Computed values

Task: estimate the PW91 result for IrAl3 (P6_3/mmc).
Answer: DOS within ~0.4 eV of E_F 0.218 states/eV per atom

Q: What does DFT-PBE give for the (110) surface of CsTlClI (P4mm) (7.0 Å slab)?
A: The ionization potential is 5.03 eV.

Q: What does revTPSS give for ordered Zr0.5Ti0.5Re2 (P6_3mc)?
A: The DOS within ~0.4 eV of E_F is 1.026 states/eV per atom.

Task: estimate the MACE-MPA-0 (machine-learned potential) result for the point defect Si_Co⁰ in CoNiSi4 (Pmmn) (24-atom supercell, elemental reference states).
Answer: formation energy 3.39 eV

Q: What does DFT-PBE give for Ge substituting for In in half-Heusler LiInSn (F-43m) (1 in 8)?
A: The substitution energy is 0.71 eV.

Q: What does LAK give for the point defect Fe_Zn (site 1 of 3) in Zn3TeO6 (zinc orthotellurate) (R3) (Fe doping level: 16.7%) (remark: doubtful: the moment doesn't fit the electron count, so bands are partly filled on this k-mesh)?
A: The computed largest spacing between adjacent energy levels near the Fermi level is 1.154 eV and the computed HOMO-LUMO gap is 0.000 eV.

Task: estimate the PBE+D3 result for the (001) surface of α-cristobalite SiO2 (P41212) (5.3 Å film).
Answer: computed minimum direct band gap 3.674 eV
In the lab, bulk SiO2 (P42/mnm) shows an optical gap of 8.75 eV (single crystal, 290 K, optical absorption threshold).

Task: estimate the DFT-PBEsol result for the point defect V_Se⁰ (next to 2 Hf and 1 Ta) in a sheet of HfZrTaSe6 (27-atom supercell).
Answer: thickness between the outermost atoms 3.463 Å, mean outward displacement of first-shell atoms from the defect site 0.332 Å and maximum host-atom displacement 0.410 Å

Task: estimate the DFT-PBEsol result for ordered RuP0.5As0.5 (Pmn2_1).
Answer: lowest optical phonon frequency at Γ (imaginary shown as negative) 89.59 cm^-1

Q: What does PET-OMAD-S (machine-learned potential) give for Hf3CN2 (P6_322)?
A: The E_f is -1.56 eV atom⁻¹.

Task: estimate the hybrid DFT (HSE06) result for Cs2AgInBrCl5 (I4mm) (remark: doubtful: it includes the strain energy of another functional's geometry).
Answer: mixing energy relative to Cs2AgInBr6 and Cs2AgInCl6 in the Fm-3m structure 3.204 meV atom⁻¹

Task: estimate the BLYP result for the (311) surface of fcc metallic rhodium (9.1 Å slab).
Answer: surface energy 1.83 J m-2

Task: estimate the PBE+D3(BJ) result for the point defect N_i⁰ in Bi6Te5Se (P3m1) (36-atom supercell, elemental reference states).
Answer: formation energy 2.44 eV

Task: estimate the DFT-PBEsol result for the (11-20) surface of ordered In0.5Ga0.5P (R-3m) (3.7 Å slab).
Answer: computed E_gap 0.00 eV
Experiment gives bulk In0.5Ga0.5P (alloy, F-43m) a band gap of 1.9 eV (298 K, direct, random alloy (disordered Ga/In)).

Task: estimate the DFT-PBE result for an isolated sheet of WTe2 (tungsten telluride) (remark: doubtful).
Answer: work function φ 4.55 eV

Q: What does PET-MAD-S 1.6 (machine-learned potential) give for AlIn3Ga2P2Sb4 (C2)?
A: The longitudinal wave velocity of the polycrystalline aggregate is 4.182 km/s, the polycrystalline transverse sound velocity is 2.326 km/s and the θ_D from elastic constants is 251.9 K.

Task: estimate the vdW-DF-cx result for WMoTe4 (Cm).
Answer: directionally averaged hole effective mass (harmonic mean) 1.366 mₑ

Q: What does MACE-MPA-0 (machine-learned potential) give for the point defect Sn_Al (next to 8 Al and 4 Nb) in TiNbAl6 (P4/mmm) (substitution level 1/24)?
A: The substitution energy is 1.43 eV.

Q: What does DFT-PBE give for the (101) surface of Ta2Si (ditantalum silicide) (I4/mcm) (3.9 Å slab)?
A: The surface energy is 2.43 J m-2.

Task: estimate the HSE03 result for the point defect V_Cr⁰ in spinel iron(II) chromite (28-atom supercell).
Answer: total spin moment m_s of the cell 2 μB and maximum spin magnetic moment on a single atom 3.741 μB

Q: What does DFT-PBE give for Sr4CuCoN4 (C2/m) (remark: doubtful: the gap is so narrow that the bands may be crossed or inverted)?
A: The computed E_gap is 0.09 eV.

Task: estimate the DFT-PBEsol result for Ga2CO (P3m1).
Answer: V/N 12.3 Å³/atom

Task: estimate the DFT (r2SCAN) result for the (110) surface of B1 lithium chloride (14.3 Å slab).
Answer: ionization potential 7.05 eV

Task: estimate the PBE+D3(BJ) result for Mg substituting for Sb in SbSI (Pnma) (1 in 8).
Answer: unit cell dimension a 8.492 Å, lattice constant b 3.971 Å, cell length c 10.19 Å, mean dopant-site bond length (CN = 3) 2.534 Å and per-atom volume change ΔV/V_0 -0.747 %